Computed values

* O8 Sn3 Ti1 in No. 65: DFT-r2SCAN formation energy per atom -2.21 eV atom⁻¹
* ordered W$_{0.5}$Mo$_{0.5}$S$_4$ in No. 1: vdW-DF-cx formation energy per atom -0.52 eV atom⁻¹
* VO2F in Pmma: r2SCAN+U formation energy per atom -2.42 eV atom⁻¹
* m-GaTe: HSE06+D3 formation energy per atom -0.40 eV atom⁻¹; vs experiment: formation enthalpy = -78 kJ/mol (298 K, calorimetry)
* Ag1 Al1 Mg2 S4 in No. 31: HSE06+D3 formation energy per atom -1.25 eV atom⁻¹
* O2 Ru1 in No. 136: DFT-r2SCAN formation energy per atom -1.19 eV atom⁻¹; vs experiment: formation enthalpy = -305.1 kJ/mol (298 K, Kubaschewski thermochemical tables)
* Bi1 In2 Se1 in No. 141: r2SCAN+rVV10 formation energy per atom -0.30 eV atom⁻¹
* Co1 Ir1 Sc2 in No. 225: DFT-r2SCAN formation energy per atom -0.77 eV atom⁻¹
* PbTi3O7 in Cm: DFT-HSE06 formation energy per atom -2.77 eV atom⁻¹
* Fe1 O3 Ti1 in No. 33: r2SCAN+U formation energy per atom -2.54 eV atom⁻¹; vs experiment: Fe1 O3 Ti1 (ilmenite, R-3): formation enthalpy = -288.5 kcal/mol
* Be1 C1 P2 in No. 122: r2SCAN+rVV10 formation energy per atom 0.01 eV atom⁻¹
* Hf2ON2 in P1: r2SCAN+rVV10 formation energy per atom -2.53 eV atom⁻¹
* VOF3 in Cmcm: r2SCAN+U+rVV10 formation energy per atom -2.65 eV atom⁻¹
* Ga2 O9 Sc4 in No. 36: DFT-HSE06 formation energy per atom -3.10 eV atom⁻¹
* ordered CdSnSb$_{0.5}$P$_{1.5}$ in No. 5: r2SCAN+rVV10 formation energy per atom -0.11 eV atom⁻¹
* Cs5Co9CuAs10 in I-4: DFT-r2SCAN formation energy per atom -0.35 eV atom⁻¹
* S2 Y1 in No. 129: vdW-DF3-opt2 formation energy per atom -1.87 eV atom⁻¹
* As3 Li3 Mg2 Zn1 in No. 119: DFT-r2SCAN formation energy per atom -0.76 eV atom⁻¹
* MoPt2 in Immm: DFT-r2SCAN formation energy per atom -0.39 eV atom⁻¹
* Dy1 Mo1 O3 in No. 62: r2SCAN+U formation energy per atom -2.99 eV atom⁻¹
* Sr1 Te1 in No. 194: DFT-r2SCAN formation energy per atom -1.98 eV atom⁻¹
* Ag3 Al10 Na4 Si4 in No. 65: DFT-r2SCAN formation energy per atom -0.03 eV atom⁻¹
* Ag1 Au3 Rb3 in No. 44: r2SCAN+rVV10 formation energy per atom -0.17 eV atom⁻¹
* Al2 Mn1 O4 in No. 62: r2SCAN+U formation energy per atom -2.93 eV atom⁻¹; vs experiment: Al2 Mn1 O4 (spinel, Fd-3m): formation enthalpy = -501.4 kcal/mol (298 K)